Benchmark for C5H4INO (P21/c)

Volume
- calculated, r2SCAN+rVV10: 12.78 Å³/atom
- expt.: 13.63 Å³/atom (295 K, diffraction)